Computed values

According to HSE06 hybrid DFT, tetragonal Si2H6S (P4_2nm, No. 102) has a theoretical bandgap energy of 5.47 eV.

At the HSE06+D3 level, rhombohedral PbCdBr4 (R-3m, No. 166) shows a theoretical bandgap energy of 3.33 eV.

At the GW (G0W0 from r²SCAN) level, cubic potassium hexafluorovanadate(V) (KVF6) (Fm-3m, No. 225) shows a theoretical bandgap energy of 7.60 eV.

At the r²SCAN+U level, triclinic Na3Ni3PtO8 (P-1, No. 2) shows a theoretical bandgap energy of 0.00 eV.

At the HSE06 hybrid DFT level, trigonal CuIrTe2 (P3m1, No. 156) shows a theoretical bandgap energy of 0.00 eV.

According to r²SCAN+rVV10, hexagonal Sb2Te (P-3m1) has a theoretical bandgap energy of 0.00 eV.

At the HSE06 hybrid DFT level, tetragonal LaGaN2 (I-42d, No. 122) shows a theoretical bandgap energy of 2.97 eV.

At the HSE06 hybrid DFT level, α-aluminum fluoride shows a theoretical bandgap energy of 10.52 eV. Experiment gives it a band gap of 11.0 eV (approximate value).

At the r²SCANh level, rhombohedral BaTiO3 (R3m) shows a theoretical bandgap energy of 3.74 eV. When BaTiO3 (tetragonal perovskite) is measured, the band gap is 3.2 eV (approximate value).

According to HSE06 hybrid DFT, orthorhombic chromyl fluoride (CrO2F2) (Fdd2, No. 43) has a theoretical bandgap energy of 4.34 eV.

According to r2SCAN meta-GGA, monoclinic Ag2Fe4S7 (C2, No. 5) has a theoretical bandgap energy of 0.80 eV.

At the r²SCAN+D4 level, monoclinic lithium metaarsenate (LiAsO3) (C2/c, No. 15) shows a theoretical bandgap energy of 4.09 eV.

According to r2SCAN meta-GGA, monoclinic CoNi2Sn4 (C2/m, No. 12) has a theoretical bandgap energy of 0.00 eV.

According to HSE06 hybrid DFT, hexagonal LuInS3 (P6_3mc, No. 186) has a theoretical bandgap energy of 2.09 eV.

According to HSE06 hybrid DFT, RbLuCdF6 (P-3) has a theoretical bandgap energy of 6.79 eV.

At the HSE06 hybrid DFT level, cubic sodium thiophosphate (Na3PS4) (I-43m, No. 217) shows a theoretical bandgap energy of 3.33 eV. In experiments on Na3PS4 (P-421c), the band gap is 4.05 eV (powder, UV-vis diffuse reflectance).